First-principles data

Calculations on Pr4Cu2O7 (C2/m) with r²SCAN+rVV10 yield a B<sub>0</sub> of 127 GPa.
With r²SCAN, we obtain for SnY<sub>3</sub> (P4<sub>2</sub>/n) a B<sub>0</sub> of 56 GPa.
With r²SCAN, we obtain for SnTbZn (P6<sub>3</sub>/mmc) a B<sub>0</sub> of 71 GPa.
Calculations on Ruddlesden-Popper Ca<sub>3</sub>O<sub>7</sub>Ti<sub>2</sub> with r²SCAN+rVV10 yield a B<sub>0</sub> of 164 GPa.
Calculations on Na3GeTaSi3O12 (Cc) with r²SCAN yield a B<sub>0</sub> of 123 GPa.
With r²SCAN+rVV10, we obtain for Ag2HgGeSeS3 (Pmn21) a B<sub>0</sub> of 55 GPa.
Calculations on Ir<sub>5</sub>Ta (P4/mmm) with r²SCAN+rVV10 yield a B<sub>0</sub> of 367 GPa.
With r²SCAN+U, we obtain for CrLi<sub>3</sub>O<sub>8</sub>V<sub>4</sub> (C2/m) a B<sub>0</sub> of 155 GPa.
With r²SCAN, we obtain for L21 AlNi<sub>2</sub>Ta a B<sub>0</sub> of 211 GPa.
With r²SCAN+U, we obtain for NiAsO3 (P21/c) a B<sub>0</sub> of 74 GPa.
With r²SCAN, we obtain for MnNi2 (I41/amd) a B<sub>0</sub> of 174 GPa.
With r²SCAN, we obtain for pyrochlore Nd<sub>2</sub>O<sub>7</sub>Zr<sub>2</sub> a B<sub>0</sub> of 176 GPa. In experiments on it, the bulk modulus is 145 GPa (powder, high-pressure X-ray diffraction).
With r²SCAN, we obtain for O<sub>6</sub>Si<sub>2</sub>Sn (C2/c) a B<sub>0</sub> of 95 GPa.
With r²SCAN, we obtain for Cu<sub>4</sub>Ga<sub>4</sub>La<sub>3</sub> (Immm) a B<sub>0</sub> of 79 GPa.
With r²SCAN, we obtain for Ca<sub>2</sub>Ga<sub>3</sub>Pd (Cm) a B<sub>0</sub> of 64 GPa.
With r²SCAN, we obtain for GaCr4Te8 (F-43m) a B<sub>0</sub> of 40 GPa.
With r²SCAN, we obtain for Ba<sub>3</sub>CCl<sub>4</sub>O<sub>3</sub> (Pnma) a B<sub>0</sub> of 35 GPa.
With r²SCAN+rVV10, we obtain for Pd<sub>3</sub>Rb<sub>2</sub>S<sub>4</sub> (Fddd) a B<sub>0</sub> of 31 GPa.
With r²SCAN, we obtain for MgRh3H (Pm-3m) a B<sub>0</sub> of 195 GPa.
With GGA-PBEsol, we obtain for In<sub>3</sub>Mg<sub>2</sub>Y (Pmmm) a B<sub>0</sub> of 53 GPa.
With r²SCAN, we obtain for F<sub>7</sub>SmZr (P2<sub>1</sub>) a B<sub>0</sub> of 51 GPa.
With r²SCAN+rVV10, we obtain for BiMgZr (P4/nmm) a B<sub>0</sub> of 72 GPa.
With r²SCAN+U, we obtain for Ba<sub>2</sub>FeO<sub>5</sub>Y (P2<sub>1</sub>/c) a B<sub>0</sub> of 79 GPa.
With r²SCAN, we obtain for BeF<sub>6</sub>KY (P2<sub>1</sub>/m) a B<sub>0</sub> of 53 GPa.